Calculated properties

crystal	symmetry	system	method	remark	result	experimental value
Zr5Te6	P-3m1	phosphorus substituting for tellurium (site 3 of 3), 1 in every 18 substituted	DFT (PBEsol)	-	mean density of states in a window of roughly ±0.4 eV centred on EF 0.584 states/eV per atom	-
Ca2AgGaN (001) surface	P21/m	22.1 Å thick film	HSE12s	doubtful: it includes the strain energy of another functional's geometry	surface energy σ 0.54 J m-2	-
BaSn2O3	Imma	-	r2SCAN meta-GGA	-	harmonic average of the effective mass of holes over crystal directions 0.381 m_e	-
Cd5HgS3Se3	Cm	-	DFT (PBEsol)	-	formation energy -0.51 eV atom⁻¹	-
Er2Si2O7	C2/m	-	PBEsol+SOC	-	largest local magnetic moment (spin contribution) 2.738 μ_B; magnitude of the largest atomic orbital magnetic moment 3.131 μ_B	ordered moment 6.61 μB (C-type thortveitite, monoclinic, for Er, 0.32 K, neutron powder diffraction)
MgCd3Zn2Te5S	Cm	-	HSE06 hybrid DFT	-	volume 31.0 Å3/atom	-
CuAuF5	C2/c	chlorine substituting for fluorine (next to 1 Au), 1 in every 20 substituted	HSE12s	-	theoretical widest gap in the density of states around EF 3.476 eV; theoretical HOMO-LUMO energy gap ΔEHL 3.476 eV; total magnetization of the cell 4 μ_B; largest local magnetic moment (spin contribution) 0.880 μ_B	-
Ti3GaC	R-3m	lead substituting for gallium, 1 in every 7 substituted	HSE06 hybrid DFT	-	substitution energy 1.00 eV	-
ScAgZnAl	F-43m	-	r2SCAN meta-GGA	-	volume 16.9 Å3/atom	-
Zn2PBr	P-4m2	selenium substituting for bromine, 1 in every 8 substituted	PBEsol+D3	-	theoretical widest gap in the density of states around EF 1.562 eV; theoretical HOMO-LUMO energy gap ΔEHL 0.000 eV	-
AgIn5	Cmmm	-	r2SCAN meta-GGA	-	theoretical band gap 0.00 eV	-
AgIn2AsSe2	I-4m2	-	DFT (PBEsol)	-	bulk modulus K 54 GPa	-